Calculated properties

monoclinic Hf$_{2}$ZrTi$_{3}$H$_{6}$ (Pm, No. 6) was studied in DFT (PBEsol), where its theoretical VBM–CBM gap equals 0.00 eV.
Within DFT (r2SCAN), a Nb atom occupying a Ti lattice site in geikielite (MgTiO$_{3}$) (R$\bar{3}$, No. 148) (dopant: Nb, 25%) is found to have a length of lattice vector a of 5.090 Å, a cell length c of 13.95 Å, an average bond length at the dopant site (6 nearest neighbors) of 2.028 Å and a relative change in mean atomic volume of 2.059 %.
Within r2SCAN+rVV10, the (110) surface of orthorhombic HfTiGe$_{2}$Si$_{2}$ (F222, No. 22) (4.3 Å thin film) is found to have a density of states N(E) averaged over approximately E$_{F}$ ± 0.2 eV of 0.455 states/eV per atom.
As measured, PbWO4 (I41/a) has a = 5.44, c = 12.01 Å (tetragonal) and a density of 8.3 g/cm³ (scheelite, single crystal). scheelite-type PbWO$_{4}$ (I4$_{1}$/a, No. 88) was studied in DFT (PBE), where its length of lattice vector a equals 5.545 Å, its cell length c equals 12.24 Å, its theoretical density equals 8.029 g cm⁻³, its mean nearest-neighbor separation equals 1.949 Å and its minimum interatomic distance equals 1.808 Å.
Within DFT (LDA), a neutral Se vacancy (next to 3 Mo) in TaMoSe2Te2 (P3m1) (24-atom cell) is found to have a density of states N(E) averaged over approximately E$_{F}$ ± 0.4 eV of 0.555 states/eV per atom.
A Sn atom occupying an In lattice site in rhombohedral InBP$_{2}$ (R3m, No. 160) (on 1 of 7 sublattice sites) was studied in DFT (LDA) (remark: doubtful: it includes the strain energy of another functional's geometry), where its substitution energy E$_{sub}$ equals 0.64 eV.
The (110) surface of tetragonal SrCaPBr (P4/mmm, No. 123) (12.3 Å thin film) was studied in hybrid DFT (HSE06), where its ionization potential equals 3.66 eV.
tetragonal InGaN$_{2}$ (P$\bar{4}$m2, No. 115) was studied in DFT (r2SCAN), where its modulus of rigidity (Hill average) equals 77.22 GPa, its modulus of elasticity (Hill average) equals 200.3 GPa, its mixing energy relative to InN and GaN in the F$\bar{4}$3m structure equals 51.95 meV/atom, its ν$_{VRH}$ equals 0.297, its speed of sound (longitudinal, polycrystalline) equals 6.366 km s⁻¹ and its transverse acoustic velocity v$_{T}$ in polycrystalline form equals 3.420 km s⁻¹.
A neutral As-on-P antisite in orthorhombic Al$_{3}$PAs$_{2}$ (Imm2, No. 44) (supercell size: 30 atoms) was studied in SCAN, where its theoretical max. energy gap near E$_{F}$ equals 1.740 eV and its theoretical E$_{gap}$ (HOMO-LUMO) equals 1.740 eV.
Within rev-vdW-DF2, a neutral Sb vacancy (site 2 of 3) in GeBiSb3Te7 (P3m1) (36-atom cell) is found to have a theoretical max. energy gap near E$_{F}$ of 0.356 eV and a theoretical E$_{gap}$ (HOMO-LUMO) of 0.000 eV.
As measured, BN (F-43m) has a volume of 5.91 Å³/atom (diffraction). Within DFT (LDA), hexagonal BN (P$\bar{6}$m2, No. 187) is found to have a V/N of 8.5 Å³ per atom.
Within PBE0@PBE, MgCdSe2 (I-42d) is found to have a theoretical VBM–CBM gap of 3.15 eV.